Simulation summary

Experiment gives BaSnO3 (Pm-3m) a band gap of 3.0 eV (cubic perovskite, indirect, approximate).
Q: What does rev-vdW-DF2 give for perovskite BaSnO$_{3}$?
A: The calculated band gap is 0.86 eV.

Task: estimate the HSE06@PBE result for GaAlNP (Cm) (-3% biaxial strain in the (010) plane, other dimensions held).
Answer: calculated band gap 1.22 eV

Task: estimate the r2SCAN+rVV10 result for Re1 S2 Te2 V1 (Pm, monoclinic) (with the lattice vectors of MoReS$_{2}$Te$_{2}$).
Answer: calculated band gap 0.00 eV

Task: estimate the PBEsol result for HfZr3O8 (Amm2) (+0.5% uniaxial strain along [100]).
Answer: calculated band gap 4.05 eV

Q: What does vdW-DF2 give for Al2 Ga2 O8 Sn1 (C2/m, monoclinic) (+2% (001) biaxial strain)?
A: The calculated band gap is 2.52 eV.

Experimentally, O2 Si1 (phase not stated) has a band gap of 9.0 eV (300 K).
Q: What does SCAN give for O2 Si1 (I4/mmm, tetragonal)?
A: The calculated band gap is 6.01 eV.

Q: What does PBE+D3(BJ) give for Sn4S5Te3 (Cm)?
A: The calculated band gap is 0.00 eV.

Q: What does r2SCAN+rVV10 give for ordered WSe$_{0.5}$Te$_{1.5}$ (P3m1, trigonal) (uniaxial [1$\bar{1}$00] strain of -4.5%)?
A: The calculated band gap is 0.76 eV.

Q: What does PBE give for Er1 Li1 Ta1 (P6$_{3}$/mmc, hexagonal)?
A: The calculated band gap is 0.00 eV.

Q: What does HSE06+D3(BJ) give for As2 Ba1 Hg1 Sr1 (P3m1, trigonal)?
A: The calculated band gap is 0.00 eV.

Experiment gives LaGaO3 (Pnma) a band gap of 4.4 eV.
Task: estimate the PBE result for cubic LaGaO$_{3}$.
Answer: calculated band gap 3.43 eV

In experiments on Li (Im-3m), the band gap is 0 eV (bcc, a metal, no gap).
Q: What does MS2 give for body-centered cubic Li?
A: The calculated band gap is 0.00 eV.

Q: What does HSE06 give for Bi1 Cs2 I6 Na1 (P4/mmm, tetragonal) (P4/mmm ordering, 33% unlike pairs)?
A: The calculated band gap is 0.75 eV.

As measured, unstrained Zr2Ni (I4/mcm) has a band gap of 0 eV (a metal, no gap).
Task: estimate the PBE result for CuAl2-type Zr$_{2}$Ni (+1.6% (001) biaxial strain).
Answer: calculated band gap 0.00 eV

Task: estimate the HSEsol result for Ge2 Sb1 Sc1 Te5 (P3m1, trigonal).
Answer: calculated band gap 0.65 eV

Q: What does TPSS give for a nanosheet of ordered W$_{0.5}$Mo$_{0.5}$S$_{2}$ (both in-plane lattice constants changed by +0.75%)?
A: The calculated band gap is 1.75 eV.

Q: What does GW (G0W0@PBE) give for TiGe (F-43m) (remark: doubtful: the step to a band edge, which was taken from another method's bands, may not hold here)?
A: The calculated band gap is 0.52 eV.

In the lab, HgO (Pnma) shows a band gap of 1.9 eV (montroydite).
Q: What does PBE+D3(BJ) give for montroydite (HgO) (Pnma, orthorhombic)?
A: The calculated band gap is 1.14 eV.

Task: estimate the HSE06 result for Ge4 S1 Se1 Te2 (Pm, monoclinic) (-1.5% (010) biaxial strain, out-of-plane dimension fixed).
Answer: calculated band gap 0.29 eV

Task: estimate the r2SCAN+rVV10 result for Cd1 O2 Sn1 (Cmc2$_{1}$, orthorhombic).
Answer: calculated band gap 0.56 eV

Task: estimate the PBE result for Pt3Pd3GeSi2 (Amm2) (+2.4% biaxial strain in the (001) plane).
Answer: calculated band gap 0.00 eV

Q: What does HSE06@PBE give for Hf2 S7 Se1 Sn2 (P3m1, trigonal)?
A: The calculated band gap is 1.29 eV.

Q: What does HSEsol give for O6 Pb1 Sr2 Ti1 (Amm2, orthorhombic) (pressure: 12 GPa)?
A: The calculated band gap is 2.43 eV.

Q: What does rev-vdW-DF2 give for B1 In1 P2 (R3m, rhombohedral) (-1.2% (0001) biaxial strain)?
A: The calculated band gap is 0.00 eV.

Q: What does HSE06@PBE give for PbGeC2 (P-4m2)?
A: The calculated band gap is 1.15 eV.

Q: What does HSE06 give for Cd2 Mg5 O7 (C2/m, monoclinic)?
A: The calculated band gap is 3.15 eV.

Experiment gives Cd1 F2 (Fm-3m) a band gap of 8.0 eV (approximate value).
Task: estimate the PBE0@PBE result for Cd1 F2 (Pbcn, orthorhombic).
Answer: calculated band gap 5.73 eV

Measurements on MgTe (β, wurtzite, P63mc) at ambient pressure find a band gap of 3.49 eV (direct).
Task: estimate the PBE+SOC result for wurtzite MgTe (pressure: 6 GPa).
Answer: calculated band gap 2.72 eV

Task: estimate the PBE+D3(BJ) result for Cl8 I3 Sb1 (P$\bar{1}$, triclinic) (uniaxial [100] strain of +0.5%).
Answer: calculated band gap 0.90 eV

Q: What does B3LYP give for O5 Ti1 W1 (I4mm, tetragonal) (pressure: 16 GPa)?
A: The calculated band gap is 2.53 eV.

In experiments on Ga1 In1 O3 (β-Ga2O3 type, C2/m), the band gap is 3.3 eV (approximate).
Q: What does r2SCAN give for Ga1 In1 O3 (R32, rhombohedral)?
A: The calculated band gap is 2.32 eV.

Task: estimate the HSE06@PBE result for ordered Sb$_{2}$Se$_{0.5}$Te$_{2.5}$ (C2/m, monoclinic) (remark: doubtful: the step to a band edge, which was taken from another method's bands, may not hold here).
Answer: calculated band gap 0.00 eV